| formula | symmetry | case | measured | method | remark | result |
|---|---|---|---|---|---|---|
| CdPbSeTe | Pmm2 | - | - | PET-OMat-S+D3(BJ) (machine-learned potential) | - | V/N 37.2 A^3/atom |
| ZrMo3C2N2 | P-3m1, trigonal | +1% equibiaxial strain in (11-20) | - | DFT (PBEsol) | - | V/N 10.8 A^3/atom |
| AlP | Fm-3m, cubic | constrained to the AlAs lattice | unstrained AlP (F-43m): zone-centre TO phonon 440 cm⁻¹ (300 K) | DFT (PBE) | without LO-TO splitting | highest-frequency Γ mode without LO–TO splitting 82 cm-1 |
| PtPdSi2 | Pmn21, orthorhombic | - | - | LDA (VWN) | - | average DOS within approximately ±0.2 eV of the Fermi level 0.233 states/eV per atom |
| Ta | Im-3m, cubic | - | bulk modulus 200 GPa | DFT (PBE) | - | bulk modulus B 197 GPa |
| CdI2 | - | ultrathin sheet, under an in-plane biaxial strain of +2% | - | r2SCAN meta-GGA | - | effective mass of electrons 0.50 m0 |
| ordered GaTe0.5Se0.5 | P63mc, hexagonal | - | - | r2SCAN+D3(BJ) | - | c13 8.39 GPa; c33 35.38 GPa; c44 9.75 GPa |
| Mg3Ti2O7 | Cmc21, orthorhombic | - | - | DFT (PBEsol) | - | unit cell dimension a 17.72 angstrom; b 5.124 angstrom; cell length c 5.310 angstrom; calculated density 3.866 g/cm^3; mean nearest-neighbour distance 1.934 angstrom |
| CaTi2Pb2 | P4/nmm, tetragonal | - | - | DFT (PBEsol) | - | average DOS within approximately ±0.2 eV of the Fermi level 1.700 states/eV per atom |
| MgZn2O3 | P-3m1, trigonal | +1.5% equibiaxial strain in (0001) | - | DFT (PBE) | - | total energy per atom referenced to zero strain 4.371 meV atom⁻¹; mean in-plane stress (negative in compression) 4.577 GPa |
| AgAuCrO4 | Pnma, orthorhombic | - | - | r2SCAN meta-GGA | - | magnetization M 0.00 μB per atom |
| Au3CuSn4 | C2/m, monoclinic | -1% equibiaxial strain in (001) | - | SevenNet-0 (machine-learned potential) | - | V/N 22.6 A^3/atom |
| B2 AuZn | - | -2.4% equibiaxial strain in (001) | - | DFT (PBEsol) | - | lowest zone-center optical phonon frequency (negative if imaginary) 140.2 cm-1 |
| CsLiNiF6 | F-43m, cubic | - | - | DFT (PBE) | doubtful | mh* (harmonic average over directions) 5.545 m0 |
| NbPtTe4 | P2/m, monoclinic | - | - | r2SCAN meta-GGA | doubtful: it includes the strain energy of another functional's geometry | E_f -0.31 eV per atom |
| MoNiP | P-62m, hexagonal | - | - | DFT (PBE) | - | average DOS within approximately ±0.2 eV of the Fermi level 0.750 states/eV per atom |
| Cu2HOI | Pnma, orthorhombic | - | - | DFT (PBEsol) | - | polycrystalline shear modulus in the Voigt-Reuss-Hill approximation 11.69 GPa; polycrystalline Young's modulus (Hill) 31.24 GPa; Poisson's ratio from the Hill-averaged bulk and shear moduli 0.337; longitudinal wave velocity of the polycrystalline aggregate 3.009 km/s; polycrystalline shear wave velocity 1.493 km/s |
| CaF2 | Fm-3m, cubic | shear strain of +6.75% between the [001] and [110] directions | unstrained CaF2 (fluorite, Fm-3m): electronic permittivity 2.045, refractive index 1.434 (visible light) | r2SCAN meta-GGA | - | lowest zone-center optical phonon frequency (negative if imaginary) 229.4 cm-1; average ε∞ 2.193; directionally averaged long-wavelength refractive index 1.481 |
| rock-salt PbTe | Fm-3m | - | bulk modulus 39.76 GPa (NaCl-type, 298 K, adiabatic) | DFT (PBE) | - | bulk modulus B 39 GPa |
| CoBiTe | P2/m, monoclinic | [100] axis strained uniaxially by +1.2% | - | DFT (PBE) | - | V/N 22.8 A^3/atom |
| dhcp Al | - | - | - | r2SCAN meta-GGA | - | lowest zone-center optical phonon frequency (negative if imaginary) 94.57 cm-1 |
| HfTaC2 | R-3m | - | - | MS2 | - | calculated band gap 0.00 eV |
| beta-NiZn | Pm-3m, cubic | - | - | DFT-LDA | - | average DOS within approximately ±0.2 eV of the Fermi level 0.558 states/eV per atom; average Fermi velocity 5.005 10⁵ m/s; c11 180.4 GPa; c12 195.3 GPa; c44 130.1 GPa |
| L12 La3In | Pm-3m, cubic | (110)-plane biaxial strain: +2%, cell clamped out of plane | - | MACE-MPA-0 (machine-learned potential) | - | lowest zone-center optical phonon frequency (negative if imaginary) 37.80 cm-1 |
| MoSeTe | - | sheet | - | PET-OMAD-S (machine-learned potential) | without LO-TO splitting | highest-frequency Γ mode without LO–TO splitting 324 cm-1 |
| B1 LaSb | - | - | - | r2SCAN meta-GGA | - | average DOS within approximately ±0.2 eV of the Fermi level 0.090 states/eV per atom |
| K2OsCl4Br2 | Imm2, orthorhombic | pressure: 2 GPa | - | DFT (PBE) | - | average DOS within approximately ±0.2 eV of the Fermi level 0.483 states/eV per atom; spin polarization near EF -96.41 %; max. atomic spin moment ms 1.277 μB |
| antiperovskite Ca3PbO | Pm-3m | - | - | MACE-MPA-0 (machine-learned potential) | - | longitudinal wave velocity of the polycrystalline aggregate 4.706 km/s; polycrystalline shear wave velocity 2.882 km/s; θD^el 330.1 K |
| CsMnSnO4 | Pna21, orthorhombic | - | - | PBE+U | - | magnetization M 0.57 μB per atom |
| ZnGeO3 ilmenite | - | +0.5% equibiaxial strain in (10-10) | - | PET-OMAD-S (machine-learned potential) | - | total energy per atom referenced to zero strain 0.432 meV atom⁻¹; mean in-plane stress (negative in compression) 1.409 GPa |
| CaMn2As2 | P-3m1, trigonal | - | - | rSCAN | - | magnetization M 0.00 μB per atom |
| Ge2BiSb3Te8 | Pm | -0.8% biaxial strain in the (001) plane | - | rev-vdW-DF2 | - | longest Te bond length in the first coordination shell 3.266 angstrom; lattice strain perpendicular to the (001) planes 0.920 % |